{"compound": "Mg2Hg3SeSTe3", "space_group": "#20", "system": "at the lattice parameters of Mg2Cd3SeSTe3", "method": "r2SCAN+D4", "effective mass of electrons [mₑ]": 0.09}
{"compound": "C7H5NO5", "space_group": "#2", "method": "r2SCAN+D3(BJ)", "formation energy from the elements [eV per atom]": -0.4}
{"compound": "BaLaTi2S5 (barium lanthanum titanium sulfide)", "space_group": "#123", "method": "DFT-PBEsol", "formation energy from the elements [eV per atom]": -1.8}
{"compound": "In4Al2P3As3", "space_group": "P3m1", "method": "SCAN", "atomic volume [Å^3/atom]": 25}
{"compound": "Ba-Sr-Pt-Zn compound BaSrPt2Zn3", "space_group": "#8", "system": "at the lattice parameters of BaSrPt2Al3", "method": "HSEsol", "calculated electronic band gap [eV]": 0.0}
{"compound": "C6Cl4O2", "space_group": "P21/c", "system": "-0.75% biaxial strain in the (001) plane", "method": "r2SCAN+D3(BJ)", "atomic volume [Å^3/atom]": 16, "measured": "unstrained C6Cl4O2 (P21/c): volume = 17.01 Å³/atom (100 K, diffraction)"}
{"compound": "In3Ga4P4As3", "space_group": "#160", "method": "SevenNet-l3i5 (machine-learned potential)", "C44 [GPa]": 29.21, "polycrystalline Poisson's ratio ν (Hill average)": 0.264, "theoretical Vickers hardness (Hv, empirical model) [GPa]": 4.889, "isotropic aggregate VP [km/s]": 4.630, "S-wave velocity of the polycrystalline material [km/s]": 2.622, "Debye temperature from elastic constants [K]": 298.9}
{"compound": "Li2GaMnSe4 (lithium gallium manganese selenide)", "space_group": "#10", "system": "ferromagnetic", "method": "DFT-PBEsol", "net magnetization [μB/atom]": 0.5}
{"compound": "Pt-Ag-Zn compound Pt3AgZn2", "space_group": "#123", "method": "DFT-r2SCAN", "average DOS within approximately ±0.2 eV of the Fermi level [states/eV per atom]": 0.274}
{"compound": "Ta-W-Mn compound Ta5WMn4", "space_group": "#123", "system": "P = 12 GPa", "method": "DFT-HSE06", "calculated electronic band gap [eV]": 0.0}
{"compound": "Y-Co-Cu compound Y3Co7Cu2", "space_group": "#166", "method": "MACE-MPA-0 (machine-learned potential)", "remark": "without LO-TO splitting", "highest Γ-point phonon frequency [cm^-1]": 250}
{"compound": "MgVBr6", "space_group": "R-3", "system": "-3% biaxial strain in the (0001) plane", "method": "MACE-MPA-0 (machine-learned potential)", "elastic strain energy [meV per atom]": 5.525, "average in-plane stress (σxx + σyy)/2 (tensile > 0) [GPa]": -1.177}
{"compound": "Ca2TaO3 (calcium tantalum oxide)", "space_group": "#71", "system": "P = 4 GPa", "method": "mBEEF", "calculated electronic band gap [eV]": 0.0}
{"compound": "AlTeF", "space_group": "#2", "method": "PET-MAD-S 1.6+D3(BJ) (machine-learned potential)", "formation energy from the elements [eV per atom]": -1.9}
{"compound": "Ga3BN2P2", "space_group": "#6", "system": "at the lattice parameters of Ga3BN2As2", "method": "DFT-PBEsol", "average DOS within approximately ±0.2 eV of the Fermi level [states/eV per atom]": 0.220}
{"compound": "Sc2S2Se", "space_group": "R-3m", "method": "r2SCAN+D3(BJ)", "hole effective mass (harmonic mean over directions) [mₑ]": 0.941, "shear modulus (VRH average) [GPa]": 21.86, "polycrystalline Young's modulus (Hill) [GPa]": 55.62, "C11 [GPa]": 120.4, "C12 [GPa]": 32.09}
{"compound": "Nb2MoAl", "space_group": "P42/mmc", "method": "DFT-PBEsol", "atomic volume [Å^3/atom]": 16}
{"compound": "HgCd4SSe4", "space_group": "#160", "system": "at the lattice parameters of HgZn4SSe4", "method": "DFT-PBEsol", "remark": "doubtful: the gap is so narrow that the bands may be inverted", "hole effective mass (harmonic mean over directions) [mₑ]": 0.106}
{"compound": "In2Ga3Al3As8 (indium gallium aluminum arsenide)", "space_group": "#156", "system": "ε_biax = -2.4% in the (10-10) plane", "method": "DFT-HSE06", "calculated electronic band gap [eV]": 1.0}
{"compound": "alpha-bismuth", "system": "ε_[11-20] = +0.75%, uniaxial", "method": "DFT-r2SCAN", "atomic volume [Å^3/atom]": 37, "measured": "unstrained Bi (R-3m): volume = 35.38 Å³/atom (diffraction)"}
{"compound": "Mn-Co-Ni compound MnCo2Ni", "space_group": "#123", "method": "DFT-PBEsol", "remark": "not the ground state; doubtful", "atomic volume [Å^3/atom]": 10}
{"compound": "Co-Mo compound Co5Mo3", "space_group": "#123", "method": "SevenNet-l3i5 (machine-learned potential)", "remark": "not the ground state; doubtful: it relaxed to a cell whose proportions differ from the given one's by over 8%; without LO-TO splitting", "highest Γ-point phonon frequency [cm^-1]": 307}
{"compound": "C34H24O2", "space_group": "C2/c", "method": "r2SCAN+D4", "atomic volume [Å^3/atom]": 10}
{"compound": "RbLi2CrO4 (rubidium lithium chromium oxide)", "space_group": "#121", "system": "alternating spin-up and spin-down (110) planes", "method": "DFT-HSE06", "net magnetization [μB/atom]": 0.0}